NaHF$_{2}$ (R$\bar{3}$m) by PBE+D4 (remark: without LO-TO splitting) -> top zone-centre optical mode 1583 1/cm [measured: highest zone-centre phonon = 1500 cm⁻¹ (A2u, HF2 asymmetric stretch, broad band, vibrational and neutron spectroscopy)]
WC-type VC, (0001) plane strained biaxially by +2% by WC -> lowest ω$_{opt}$(Γ) (< 0 if imaginary) 485.2 1/cm
CuGaW2O8 (C2/c), +1% biaxial strain in the (100) plane by r²SCAN -> CBM effective mass 1.86 m₀
MnFeCo$_{2}$Ni$_{4}$ (Pmm2), -2% uniaxial strain parallel to [100] by MACE-MPA-0 (machine-learned potential) -> volume per atom 11.3 Å³ per atom
2H-CuAlO$_{2}$ (P6$_{3}$/mmc) by GGA-PBE -> energy difference ΔE with respect to the R3m phase -428.4 meV/atom
CuSbTe$_{2}$ (R3m), 6 GPa by LAK -> near-Fermi-level density of states (DOS, window half-width ≈ 0.2 eV) 0.497 states/eV per atom, mean carrier speed at the Fermi energy 7.258 10⁵ m/s
wurtzite AlAs, (10$\bar{1}$0) plane strained biaxially by -3% by GGA-PBEsol (remark: without LO-TO splitting) -> top zone-centre optical mode 380 1/cm [measured: unstrained AlAs (zinc blende, F-43m): highest zone-centre phonon = 363 cm⁻¹ (Raman)]
CuZnO$_{2}$ (P$\bar{4}$m2) by optB88-vdW (remark: doubtful: the run may have ended in a false, metastable or unconverged electronic or spin state) -> net spin moment 0.00 μ_B/atom
Sn$_{2}$BiTaO$_{6}$ (Pmm2) by SevenNet-0 (machine-learned potential) -> volume per atom 16.9 Å³ per atom
B1 NaBr, (111) plane strained biaxially by -1.5% by PBE+SOC -> strain energy 1.510 meV/atom, ⟨σ$_{∥}$⟩ (tension positive) -0.539 GPa
Ru$_{3}$Cu$_{3}$Al$_{2}$ (R$\bar{3}$m) by MACE-MPA-0 (machine-learned potential) (remark: without LO-TO splitting) -> top zone-centre optical mode 291 1/cm
Fe$_{3}$Co$_{2}$Pd$_{2}$ (R3m) by SevenNet-0 (machine-learned potential) -> volume per atom 13.2 Å³ per atom
double perovskite Ba$_{2}$ZnWO$_{6}$, +2.4% uniaxial deformation along [110], cell otherwise fixed by GGA-PBEsol -> calculated direct band gap 3.062 eV
Pb2ZrSnO6 (Pmm2) by SevenNet-0 (machine-learned potential) -> volume per atom 14.7 Å³ per atom
PbGeCO6 (P2), at 7.5 GPa by GGA-PBE -> lattice parameter a 4.562 angstrom, unit-cell edge length b 5.588 angstrom, cell parameter along the c axis 5.004 angstrom, theoretical density 5.590 g cm⁻³, average distance from each atom to its closest neighbor 1.580 angstrom, shortest C nearest-neighbour distance 1.382 angstrom
Hg$_{2}$AsCl (P3m1) by GGA-PBE -> near-Fermi-level density of states (DOS, window half-width ≈ 0.2 eV) 0.175 states/eV per atom